Simulation summary

Within PBE0, CdZnSi2As4 [I-4, No. 82] (+2% biaxial strain in the (100) plane) is found to have a V/N of 23.2 Å³ per atom. Within WC, Mg3GeN [Pm-3m] is found to have a V/N of 15.6 Å³ per atom. C40 TiSi2 was studied in DFT-PBEsol, where its V/N equals 13.8 Å³ per atom. Experimentally, TiSi2 (Fddd) has a volume of 14.14 Å³/atom (diffraction). Within r2SCAN+D3(BJ), RbKZnO2 [I4mm] is found to have a V/N of 21.1 Å³ per atom. WSSe [R3m, No. 160] (at 4 GPa) was studied in r2SCAN+D3(BJ), where its V/N equals 17.9 Å³ per atom. Ti4N3O [Cmmm] was studied in HSE03+SOC, where its V/N equals 9.4 Å³ per atom. Within LAK, CsGeSbI6 [P312, No. 149] (at 2 GPa) is found to have a V/N of 44.3 Å³ per atom. TlBiS2 [R-3m, No. 166] was studied in DFT-PBEsol, where its V/N equals 26.1 Å³ per atom. Experiment gives it a volume of 26.59 Å³/atom (295 K, diffraction). PbLaAgSeTe2 [Cmcm] was studied in MACE-MPA-0 (machine-learned potential), where its V/N equals 30.9 Å³ per atom. HfTi2SiO8 [Cmm2, No. 35] (at 1.5 GPa) was studied in MACE-MPA-0 (machine-learned potential), where its V/N equals 10.3 Å³ per atom. Cu2ZnGeTe4 [I-42m, No. 121] was studied in HISS, where its V/N equals 27.1 Å³ per atom. SrZn2O3 [Immm] was studied in DFT (r2SCAN), where its V/N equals 12.4 Å³ per atom.